| Compound | Symmetry | System | Method | Remark | Result | experimental value |
|---|---|---|---|---|---|---|
| plumbous bromide (PbBr2) | - | freestanding sheet | LDA | - | conduction-band effective mass 0.29 m_e | - |
| WAsI | P-6m2 | - | SevenNet-l3i5 (machine-learned potential) | doubtful: it includes the strain energy of another functional's geometry | enthalpy of formation 0.2 eV/atom | - |
| HfV4N5 | Immm | - | PBEsol | - | electronic DOS in a window of about ±0.2 eV centered on the Fermi energy 0.663 states/eV per atom | - |
| CdHgTe2 | P-6m2 | at 0.5 GPa | LDA | - | mean Fermi velocity ⟨v_F⟩ 4.142 10⁵ m/s | - |
| Ba2SnTiO6 | Fm-3m | - | PBEsol | - | enthalpy of formation -2.8 eV/atom | - |
| ordered GaSb0.75P0.25 | P-43m | - | LDA | - | lowest q = 0 optical phonon frequency ν_opt (minus sign if imaginary) 58.46 cm⁻¹ | - |
| Mg2TiGeO6 | R3 | - | RPBE | - | enthalpy of formation -2.5 eV/atom | - |
| Ti2RuCu | P4/mmm | - | MACE-MPA-0 (machine-learned potential) | - | lowest q = 0 optical phonon frequency ν_opt (minus sign if imaginary) 125.5 cm⁻¹ | - |
| ZrSiC2 | R3m | uniaxially strained by +1.5% along [0001] | r2SCAN | - | total energy per atom referenced to zero strain 2.996 meV/atom; uniaxial stress (+ tensile, − compressive) 4.779 GPa | - |
| LiInPBr | R3m | - | HSE06@PBE | - | calculated energy band gap 1.4 eV | - |
| Mg2Cu3O5 | Imm2 | - | MACE-MPA-0 (machine-learned potential) | - | volume 12 Å³ per atom | - |
| polar orthorhombic zirconium(IV) oxide | - | under uniaxial strain of +1.6% in the [001] direction, other dimensions fixed | PBE | - | lowest q = 0 optical phonon frequency ν_opt (minus sign if imaginary) 113.9 cm⁻¹; average ε_∞ 5.456; mean long-wavelength refractive index 2.336 | unstrained ZrO2 (phase not stated): electronic permittivity 4.84, refractive index 2.05 |
| HfSnO4 | Cmmm | - | PET-OMat-S+D3(BJ) (machine-learned potential) | - | volume 13 Å³ per atom | - |
| Pb5Si3C4 | Pm | - | PET-OMat-S (machine-learned potential) | - | lowest q = 0 optical phonon frequency ν_opt (minus sign if imaginary) 29.50 cm⁻¹ | - |
| lanthanum zirconium oxide (La2Zr2O7) | Fd-3m | uniaxially strained by -2.4% along [001] | WC | - | calculated energy band gap 3.7 eV | - |
| PtCd2 | Fm-3m | - | PBEsol | - | mean NN distance 2.746 Å; a 6.341 Å; average Cd-site bond length (4 nearest neighbors) 2.746 Å | - |
| ordered CdS0.1Se0.9 | Cm | [010]–[100] shear strain: +1.5% | Stillinger-Weber (force field) | - | total energy per atom referenced to zero strain 0.692 meV/atom; stress in shear 0.505 GPa | - |
| cuprite-type disilver oxide | - | - | LDA | - | volume 17 Å³ per atom | volume 17.98 Å³/atom (diffraction) |
| VMoN2 | P-3m1 | - | r2SCAN | - | a 2.805 Å; lattice parameter c 5.468 Å; mass density 7.795 g/cm^3; mean NN distance 2.091 Å; minimum first-shell distance around V 2.061 Å; d_max from V to its first coordination shell 2.061 Å | - |
| Mo2ZrN3 | P-3m1 | +2% biaxial strain in the (0001) plane, other dimensions held | PBE | - | mean NN distance 2.203 Å; minimum first-shell distance around N 2.154 Å; d_max from N to its first coordination shell 2.362 Å | - |
| ordered Sb2Se1.5Te1.5 | Cm | - | LDA | doubtful: it includes the strain energy of another functional's geometry | enthalpy of formation -0.1 eV/atom | - |
| ordered Ba0.5Ca0.5ZrO3 | Imm2 | [001]–[010] shear strain: +1.5% | rigid-ion Morse (force field) | - | total energy per atom referenced to zero strain 0.731 meV/atom; stress in shear 1.113 GPa | - |
| Hf2ZrNb2N5 | Immm | +2.25% (001) biaxial strain | PBE | - | electronic DOS in a window of about ±0.2 eV centered on the Fermi energy 0.460 states/eV per atom | - |
| Li2GeMoO6 | R-3 | at 6 GPa | optB88-vdW | doubtful | conduction-band effective mass 1.56 m_e | - |
| tetragonal perovskite lead(II) titanate | - | -1% (110) biaxial strain | mBJ | - | calculated energy band gap 2.5 eV | - |
| wurtzite aluminium arsenide | - | - | LDA | - | lowest q = 0 optical phonon frequency ν_opt (minus sign if imaginary) 67.85 cm⁻¹; average ε_∞ 9.482 | AlAs (phase not stated): electronic permittivity 8.16 (printed as refractive index squared) |
| ordered Ca0.5Sr0.5ZrO3 | Amm2 | - | PBE | - | volume 15 Å³ per atom | - |
| La2SbF2Cl | P4mm | at the lattice parameters of La2AsF2Cl | HSE06 | - | calculated energy band gap 0.5 eV | - |
| TiCu3O4 | P2/m | at 3 GPa | r2SCAN | - | volume 11 Å³ per atom | - |
| BaCa2Ti3O9 | Cmmm | - | PBEsol | - | volume 12 Å³ per atom | - |
| SrAl2TiO6 | P4/mmm | at the lattice parameters of SrAl2HfO6 | PBEsol | - | c33 348.4 GPa; c44 114.4 GPa; ν (Hill average) 0.231; longitudinal acoustic velocity (polycrystalline average) 8.555 km/s; speed of sound (shear waves, polycrystal) 5.060 km/s; Θ_D (elastic) 775.9 K | - |
| W2MoV3Si3 | I4mm | - | PBEsol | - | volume 14 Å³ per atom | - |